Computed values

Crystal, Symmetry, observed, Theory, Remark, Result
Co5Si, P-3m1, -, r2SCAN, -, largest atomic magnetic moment 2.06 Bohr magnetons; spontaneous magnetization 1.54 T; abs((N_↑ − N_↓)/(N_↑ + N_↓)) at EF 63 %; energy advantage of parallel spin alignment over the best alternative arrangement 72 meV per magnetic atom
TiNi8Y7OF39, P2, -, r2SCAN+U, -, largest atomic magnetic moment 1.75 Bohr magnetons; spontaneous magnetization 0.00 T; energy advantage of parallel spin alignment over the best alternative arrangement -8 meV per magnetic atom
Mo2HfMnMg2Ba6O18, Immm, -, r2SCAN, -, largest atomic magnetic moment 2.50 Bohr magnetons; spontaneous magnetization 0.00 T; energy advantage of parallel spin alignment over the best alternative arrangement -3 meV per magnetic atom
Zn32SiTe31, P-4m2, -, r2SCAN, the magnetic order is undecided, largest atomic magnetic moment 0.25 Bohr magnetons; spontaneous magnetization 0.00 T; abs((N_↑ − N_↓)/(N_↑ + N_↓)) at EF 0.00 %; energy advantage of parallel spin alignment over the best alternative arrangement -2 meV per magnetic atom
Mo2ZnO4, Pmma, -, r2SCAN+U, -, largest atomic magnetic moment 1.68 Bohr magnetons; spontaneous magnetization 0.00 T
HfSc3N, P3m1, -, r2SCAN, -, largest atomic magnetic moment 0.51 Bohr magnetons; spontaneous magnetization 0.00 T; abs((N_↑ − N_↓)/(N_↑ + N_↓)) at EF 0.00 %; energy advantage of parallel spin alignment over the best alternative arrangement -6 meV per magnetic atom
Mg2MnO4, P4122, -, r2SCANh, the magnetic order is undecided, largest atomic magnetic moment 2.56 Bohr magnetons; spontaneous magnetization 0.00 T; energy advantage of parallel spin alignment over the best alternative arrangement -1 meV per magnetic atom
Al2CmN3, Cmc21, -, r2SCAN, -, largest atomic magnetic moment 6.35 Bohr magnetons; spontaneous magnetization 1.07 T; energy advantage of parallel spin alignment over the best alternative arrangement 1 meV per magnetic atom
magnesium ferrite, P4_122, "MgFe2O4 (spinel, Fd-3m): ordered moment 3.89 μB (for Fe, Fe3+ on tetrahedral A site, 14 mol% Mg on A sites, neutron diffraction), saturation magnetisation 0.14 T (293 K)", r2SCAN, -, largest atomic magnetic moment 3.79 Bohr magnetons; spontaneous magnetization 0.00 T; energy advantage of parallel spin alignment over the best alternative arrangement -327 meV per magnetic atom
CaMn3GaAl7Te16, P1, -, r2SCAN, -, largest atomic magnetic moment 4.41 Bohr magnetons; spontaneous magnetization 0.00 T; energy advantage of parallel spin alignment over the best alternative arrangement -5 meV per magnetic atom
spinel V2MgO4, -, "ordered moment 0.47 μB (for V, the component along c, at a low temperature, by neutron diffraction, on a single crystal)", r2SCAN, the magnetic order is undecided, largest atomic magnetic moment 1.47 Bohr magnetons; spontaneous magnetization 0.00 T
Ga3Co3Ge, R-3m, -, r2SCAN, -, largest atomic magnetic moment 0.60 Bohr magnetons; spontaneous magnetization 0.21 T; abs((N_↑ − N_↓)/(N_↑ + N_↓)) at EF 22 %; energy advantage of parallel spin alignment over the best alternative arrangement 12 meV per magnetic atom
Rh2Pd2CsO8, Cmcm, -, r2SCAN, the magnetic order is undecided, largest atomic magnetic moment 0.26 Bohr magnetons; spontaneous magnetization 0.05 T; abs((N_↑ − N_↓)/(N_↑ + N_↓)) at EF 100 %; energy advantage of parallel spin alignment over the best alternative arrangement 0.0 meV per magnetic atom
Mn11As2O16, C2/m, -, r2SCAN+U, -, largest atomic magnetic moment 4.25 Bohr magnetons; spontaneous magnetization 0.17 T; energy advantage of parallel spin alignment over the best alternative arrangement -56 meV per magnetic atom
Sn4Sc4Ba5NaK, I4mm, -, r2SCAN+rVV10, the magnetic order is undecided, largest atomic magnetic moment 0.44 Bohr magnetons; spontaneous magnetization 0.07 T; abs((N_↑ − N_↓)/(N_↑ + N_↓)) at EF 56 %; energy advantage of parallel spin alignment over the best alternative arrangement 0.0 meV per magnetic atom
Pa5Co22Sn3, P3m1, -, r2SCAN, -, largest atomic magnetic moment 1.87 Bohr magnetons; spontaneous magnetization 0.73 T; abs((N_↑ − N_↓)/(N_↑ + N_↓)) at EF 65 %
Cd3Hg7CuGdTe4Se8, P1, -, r2SCAN+rVV10, the magnetic order is undecided, largest atomic magnetic moment 7.00 Bohr magnetons; spontaneous magnetization 0.11 T; energy advantage of parallel spin alignment over the best alternative arrangement 0.0 meV per magnetic atom
Ca5Mn4FeO10, C2/m, -, r2SCAN+U, -, largest atomic magnetic moment 4.31 Bohr magnetons; spontaneous magnetization 0.00 T; energy advantage of parallel spin alignment over the best alternative arrangement -7 meV per magnetic atom
GdKN2H2, R-3m, -, HSE06, the magnetic order is undecided, largest atomic magnetic moment 6.93 Bohr magnetons; spontaneous magnetization 0.00 T; energy advantage of parallel spin alignment over the best alternative arrangement -1 meV per magnetic atom
IrTi2O6, P4_2/mnm, -, r2SCAN, -, largest atomic magnetic moment 0.44 Bohr magnetons; spontaneous magnetization 0.12 T; abs((N_↑ − N_↓)/(N_↑ + N_↓)) at EF 100 %; energy advantage of parallel spin alignment over the best alternative arrangement 13 meV per magnetic atom
AlNiLiBr6, R3, -, r2SCAN, the magnetic order is undecided, largest atomic magnetic moment 1.55 Bohr magnetons; spontaneous magnetization 0.10 T; energy advantage of parallel spin alignment over the best alternative arrangement 0.0 meV per magnetic atom
Ni2GeSe, Pmma, -, r2SCAN+rVV10, the magnetic order is undecided, largest atomic magnetic moment 0.24 Bohr magnetons; spontaneous magnetization 0.00 T; abs((N_↑ − N_↓)/(N_↑ + N_↓)) at EF 0.00 %; energy advantage of parallel spin alignment over the best alternative arrangement -2 meV per magnetic atom
Rh3Ni2Fe, Cmmm, -, r2SCAN, the magnetic order is undecided, largest atomic magnetic moment 3.31 Bohr magnetons; spontaneous magnetization 1.09 T; abs((N_↑ − N_↓)/(N_↑ + N_↓)) at EF 33 %; energy advantage of parallel spin alignment over the best alternative arrangement 7 meV per magnetic atom
PbTlPt24Ni6, P4/mmm, -, r2SCAN, the magnetic order is undecided, largest atomic magnetic moment 1.21 Bohr magnetons; spontaneous magnetization 0.27 T; abs((N_↑ − N_↓)/(N_↑ + N_↓)) at EF 2 %; energy advantage of parallel spin alignment over the best alternative arrangement 1 meV per magnetic atom